First-principles data

formula; symmetry; case; functional; remark; result; experiment
Ba1 Ca1 O4 Ti1; #107; -; rigid-ion Morse (force field); -; V/N 14 Å3/atom; -
Al1 C2 Ga1 W4; #187; -; DFT (PBEsol); -; formation energy per atom 0.0 eV/atom; -
Mg2 S3 Se1 Sn2; #6; -; MACE-MPA-0 (machine-learned potential); -; formation energy per atom -0.8 eV/atom; -
HfSnTe4; I-4; +1.2% biaxial strain in the (001) plane; CHGNet 0.3.0 (machine-learned potential); -; "strain-induced change in total energy 0.465 meV/atom; average of the two in-plane principal stresses (tension taken as positive) 0.137 GPa"; -
Co1 Pt2 Si6; #71; -; PET-OMat-S (machine-learned potential); without LO-TO splitting; maximum zone-center phonon frequency (no LO-TO splitting) 396 cm-1; -
In2Si2O7; C2/m; -; CHGNet 0.3.0 (machine-learned potential); -; V/N 12 Å3/atom; volume = 11.89 Å³/atom (300 K, diffraction)
HfZr2NbO8; P-4m2; -; DFT (PBEsol); -; formation energy per atom -3.3 eV/atom; -
Ni1 Pd1 Si2; #31; -; DFT (PBE); -; V/N 14 Å3/atom; -
IF3; Cmc21; +3% shear strain between [001] and [010]; DFT-LDA; -; directionally averaged hole effective mass (harmonic mean) 1.409 m₀; -
cadmium metastannate (CdSnO3); #155; -; PBE+D3; -; formation energy per atom -1.4 eV/atom; -
C6 Ge1 Si5; #156; at the lattice parameters of SnSi5C6; DFT (PBEsol); -; electron effective mass m* 0.44 m₀; -
Co1 Ga1 Mn1 Nb1; #216; -; DFT (PBEsol); -; bulk modulus K 226 GPa; -
As2 O6 Pb1; #162; external pressure of 7.5 GPa; PET-OMat-S (machine-learned potential); -; V/N 12 Å3/atom; -
Ge3 S1 Se2; #164; -; DFT (PBEsol); -; V/N 21 Å3/atom; -
Au1 Fe1 Pd6; #123; -; EAM (force field); without LO-TO splitting; maximum zone-center phonon frequency (no LO-TO splitting) 214 cm-1; -
WRuN; P4/nmm; -; r2SCAN+SOC; -; DOS near EF (about ±0.2 eV) 0.675 states/eV per atom; -
Cd1 Mg1 O6 W2; #31; -; DFT (PBEsol); -; V/N 11 Å3/atom; -
Co1 Fe8 Mn3; #155; -; PET-OMat-S (machine-learned potential); without LO-TO splitting; maximum zone-center phonon frequency (no LO-TO splitting) 301 cm-1; -
Ba1 O6 Sr1 Zr2; #25; -; HSE06@PBE; -; computed minimum direct band gap 5.465 eV; -
silver(I) selenide (Ag2Se); #19; -1.5% (001) biaxial strain; DFT (PBEsol); -; "strain-induced change in total energy 1.496 meV/atom; average of the two in-plane principal stresses (tension taken as positive) -0.771 GPa"; -
Ir1 Mo1 O5; #38; -; DFT (r2SCAN); -; DOS near EF (about ±0.2 eV) 0.245 states/eV per atom; -
vanadium aluminium carbide MAX phase; #194; -; DFT (r2SCAN); -; DOS near EF (about ±0.2 eV) 0.545 states/eV per atom; -
Cu1 Ga1 Sb2 Te5; #156; +3.6% (0001) biaxial strain; PBE+D3(BJ); -; "DOS near EF (about ±0.2 eV) 0.337 states/eV per atom; average of the two in-plane principal stresses (tension taken as positive) 2.348 GPa"; -
Co1 Cu1 Nb6; #200; uniaxial [001] strain of -0.8%; revTPSS; -; DOS near EF (about ±0.2 eV) 0.961 states/eV per atom; -
In4 N5 Y1; #12; -; DFT (r2SCAN); -; electron effective mass m* 0.11 m₀; -
B2 Nb2 Ta1; #127; +3% (001) biaxial strain; PET-OMAD-S (machine-learned potential); -; V/N 13 Å3/atom; -
Pt2 S6 Sn1; #162; -2% (0001) biaxial strain; PBE+D3(BJ); -; "unit-cell edge length a 6.081 Å; cell parameter along the c axis 5.600 Å; ρ 6.493 g/cm^3; mean distance to the closest neighbouring atom 2.401 Å; smallest first-neighbour distance of tin 2.537 Å; longest Sn bond length in the first coordination shell 2.537 Å"; -
Be2 Cu1 H6; #21; -; DFT (PBEsol); -; DOS near EF (about ±0.2 eV) 0.129 states/eV per atom; -
Cu2 O4 Zn1; #88; +1% (110) biaxial strain; DFT (r2SCAN); -; computed minimum direct band gap 0.549 eV; -
phosphorus(III) chloride (PCl3); #148; external pressure of 1 GPa; r2SCAN+D3(BJ); -; directionally averaged hole effective mass (harmonic mean) 1.571 m₀; -
cubic germanium monotelluride; #225; -; DFT (PBEsol); -; bulk modulus K 53 GPa; GeTe (R3m): bulk modulus = 36.7 GPa (resonant ultrasound spectroscopy at room temperature)
I1 Mg1 S2 Sc1; #119; -; PET-MAD-S 1.6+D3(BJ) (machine-learned potential); -; V/N 26 Å3/atom; -